## Ca3SiO (Imma), uniaxial strain ∥ [100]: -1%
GW (G0W0 from r2SCAN) results
theoretical direct band gap: 0.928 eV
experiment: unstrained Ca3SiO (Imma): band gap = 0.87 eV (powder, diffuse reflectance)

## SrPtO3 (P63/mmc)
r²SCAN results
theoretical direct band gap: 2.384 eV